DFT results

Compound, Symmetry, System, Functional, Remark, Total magnetic moment per atom [Bohr magnetons per atom], lab value
NaV2O5, Pmmn, -, HSEsol, in its own antiferromagnetic order, 0.00, -
Heusler Cu2NiSn, -, -, AM05, -, 0.00, -
pyrite-type NiSe2, Pa-3, -, rev-vdW-DF2, -, 0.00, -
calcite-type FeBO3, R-3c, -, revPBE+D3, D3 may have made this false; in its own antiferromagnetic order, 0.00, -
skutterudite PrRu4P12, -, -, rVV10, 4f moments left out, 0.00, -
C14 HfMn2, -, -, optB88-vdW, -, 0.37, -
Fe1 Ge1 H6 O6, P1, -, r2SCANh, -, 0.14, -
C15 ScNi2, -, -, HSEsol, -, 0.03, -
Heusler Pd2TiSn, -, -, hybrid DFT (HSE06), -, 0.00, -
L21 Ru2MnGa, -, -, HSEsol, in its own antiferromagnetic order, 0.00, -
Fe2MnGa, Fm-3m, -, MS2, -, 0.51, -
C15 TaCo2, Fd-3m, -, HSEsol, in its own antiferromagnetic order, 0.00, -
B2 TiCo, Pm-3m, -, r2SCANh, -, 0.44, -
europium boride EuB6, Pm-3m, -, HSEsol, -, 1.00, net moment = 1 μB/atom
bismuth manganese oxide BiMn2O5, Pbam, -, B3LYP, in its own antiferromagnetic order, 0.00, -
rock-salt SmS, Fm-3m, 4f electrons in the valence, r2SCAN0, -, 3.00, -
titanium silicide Ti5Si3, P63/mcm, -, BLYP, -, 0.00, -
delta-VN, -, -, PBE+U, in its own antiferromagnetic order, 0.00, -
C14 ScFe2, -, -, MS2, -, 0.99, "net moment = 0.773 μB/atom (at 4 K, from magnetisation isotherms, on a powder)"
gamma′-Fe4N, Pm-3m, -, HSE06+D3, -, 2.20, saturation moment per atom = 1.78 μB
Cr3B4, Immm, -, BLYP, -, 0.00, -
B2 RuAl, Pm-3m, -, DFT (PBE), -, 0.00, -
EuRu4Sb12, Im-3, -, BLYP, -, 0.38, "saturation moment per atom = 0.429 μB (filled skutterudite, single crystal, printed per Eu)"
full-Heusler Co2FeGa, -, -, DFT (r2SCAN), -, 1.29, saturation moment per atom = 1.29 μB
barium cobalt tungsten oxide Ba2CoWO6, Fm-3m, -, HSE06+D3, in its own antiferromagnetic order, 0.00, "saturation moment per atom = 0.21 μB (in a saturating field, 1.6 K, pulsed-field magnetization)"
Cr2GeC MAX phase, P63/mmc, -, SCAN, in its own antiferromagnetic order, 0.00, -
MnP-type CoP, -, -, rev-vdW-DF2, -, 0.00, -
uranium silicide USi2, I41/amd, -, rVV10, in its own antiferromagnetic order, 0.00, -
chalcopyrite CuFeS2, -, -, PBE+U, -, 0.75, -
monoclinic CrCl3, -, -, revTPSS, -, 0.75, "CrCl3 (rhombohedral low-temperature phase, R-3): saturation moment per atom = 0.75 μB (in a saturating field, 2 K, magnetization)"
copper aluminum oxide CuAl2O4, Fd-3m, -, optB88-vdW, -, 0.14, -
Pb2(VO)3(SeO3)5, Pnma, -, LAK, in its own antiferromagnetic order, 0.00, -